Computed values

Task: estimate the r2SCAN meta-GGA result for the La5Zr3N8 (01-12) surface (space group R-3m, No. 166).
Answer: specific surface energy 0.8 J/m2

Task: estimate the r²SCANh result for Ba2LuSbO6 (space group Fm-3m, No. 225).
Answer: calculated minimum vertical gap between the valence and conduction bands 5.43 eV, calculated electronic band gap Eg with SOC included 5.43 eV, density 7.63 g cm⁻³ and formation energy with respect to competing phases -122 meV/atom

Q: What does r2SCAN meta-GGA give for NaScGe2O6 pyroxene?
A: The B0 is 82 GPa.
As measured, it has a bulk modulus of 79 GPa (single crystal, single-crystal X-ray diffraction in a diamond-anvil cell).

Q: What does r²SCAN+rVV10 give for SrPd4Al8 (space group I4/mmm, No. 139)?
A: The magnetic moment is 0.0 μ_B/atom.

Q: What does r²SCAN+U give for Sr6YMn(BO3)6 (space group P-1, No. 2)?
A: The cell volume per atom is 12 Å³ per atom.

Q: What does r2SCAN meta-GGA give for InHf4N3 (space group P-6m2)?
A: The density is 12.71 g cm⁻³, the formation energy with respect to competing phases is 59 meV/atom, the cohesive energy (E_coh) is 6.74 eV/atom and the density of states at the Fermi level is 0.12 per eV per atom.

Q: What does r2SCAN meta-GGA give for K2NiP2 (space group Cmcm, No. 63)?
A: The density is 2.71 g cm⁻³, the formation energy with respect to competing phases is -35 meV/atom and the cohesive energy (E_coh) is 3.21 eV/atom.

Q: What does r2SCAN meta-GGA give for the (001) surface of NiRhB (space group C2/m) (no spin)?
A: The specific surface energy is 2.4 J/m2.

Q: What does r²SCAN+rVV10 give for yttrium oxyorthogermanate (space group C2/c, No. 15)?
A: The magnetic moment is 0.0 μ_B/atom.

Q: What does r²SCAN, from the optical spectrum give for Nb5Te2 (space group I4/mmm)?
A: The Drude plasma frequency is 3.94 eV.

Task: estimate the r2SCAN meta-GGA result for the Sr2PrSbO6 (111) surface (space group Fm-3m, No. 225) (remark: perhaps lowered by a distortion).
Answer: specific surface energy 1.1 J/m2

Q: What does r2SCAN meta-GGA give for La3Cu2Sn3 (space group Cmcm, No. 63) (remark: the magnetic order is undecided)?
A: The magnetic moment is 0.0 μ_B/atom.